| crystal | space group | system | functional | volume [Å³/atom] | measured |
|---|---|---|---|---|---|
| Pb2TeBr2 | R-3m | - | rev-vdW-DF2 | 35.2 | - |
| rhombohedral MnTa2O6 (manganese tantalum oxide) | R3 | - | PBE | 12.8 | MnTa2O6 (Pbcn): volume 11.71 Å³/atom (diffraction) |
| Ag2SnTe2 | P-3m1 | - | HSEsol | 26.7 | - |
| ScNbO4 | Pnc2 | - | r2SCAN+U | 11.7 | - |
| triclinic AgHg2AuO4 (silver mercury gold oxide) | P-1 | - | vdW-DF3-opt2 | 15.2 | - |
| trigonal KPdO2(NO3) | P3 | - | r2SCAN | 14.2 | - |
| tetragonal CsCo2F7 (cesium cobalt fluoride) | I4/mcm | - | r2SCAN+U | 15.0 | - |
| monoclinic AuF5 (gold fluoride) | C2/c | - | r2SCAN+rVV10 | 12.6 | AuF5 (Pnma): volume 14.22 Å³/atom (diffraction) |
| tetragonal BaCuVS4 (barium copper vanadium sulfide) | P4/nbm | - | PBE | 25.4 | - |
| orthorhombic CeFe2Ni2Si (cerium iron nickel silicide) | Cmmm | - | r2SCAN | 14.3 | - |
| tetragonal LaIr2As2 (lanthanum iridium arsenide) | P4/nmm | - | r2SCAN | 18.7 | - |
| Ti3Co2H10 | I4/mmm | - | r2SCAN | 6.5 | - |
| monoclinic Ba2Lu2O4Te | P21/c | - | PBE | 22.4 | - |
| cubic BaHfCl6 (barium hafnium chloride) | F-43m | - | r2SCAN+rVV10 | 29.0 | - |
| rhombohedral LaSiTe3 | R-3 | - | r2SCAN+rVV10 | 36.0 | - |
| ThTc2O6 | P-31m | - | r2SCAN | 13.2 | - |
| NaGd2AsS2 | P-3m1 | - | PBE | 24.3 | - |
| NbI2BrCl | Pmmm | - | r2SCAN+rVV10 | 32.3 | - |
| cubic Cs-Rb-Ag-Au compound CsRbAgAu | F-43m | - | r2SCAN | 38.8 | - |
| hexagonal Sr5Sb3 (strontium antimonide) | P63/mcm | - | PBE | 37.1 | Sr5Sb3 (Pnma): volume 36.32 Å³/atom (130 K, diffraction) |
| hexagonal KVCl3 (potassium vanadium chloride) | P63/mmc | - | r2SCAN+U+rVV10 | 24.3 | - |
| orthorhombic EuInAlS4 (europium indium aluminum sulfide) | Ama2 | - | r2SCAN+rVV10 | 23.6 | - |
| rock-salt CsF | Fm-3m | - | PBE0 | 27.9 | volume 27.11 Å³/atom (diffraction) |
| trigonal Hf2N2S | P-3m1 | - | r2SCAN | 14.2 | - |
| orthorhombic Lu2Se3 (lutetium selenide) | Fddd | - | r2SCAN+rVV10 | 26.5 | - |
| Eu3FeO6 | Cmc21 | - | r2SCAN | 14.1 | - |
| rhombohedral Sc-Mn-Co compound ScMn2Co3 | R3m | - | r2SCAN | 13.6 | - |
| orthorhombic Ti3Sn | - | spin polarisation off | r2SCAN | 17.9 | - |
| rhombohedral Ta-W-Os-Cu compound Ta5WOs3Cu | R3m | - | PBE | 16.2 | - |
| orthorhombic Ti3GaB2 (titanium gallium boride) | Pmmm | - | PBE | 12.4 | - |
| Mn3FeSi | P213 | - | r2SCAN | 12.9 | - |
| tetragonal LiOH | P4/nmm | - | optB86b-vdW | 8.9 | volume 9.08 Å³/atom (diffraction) |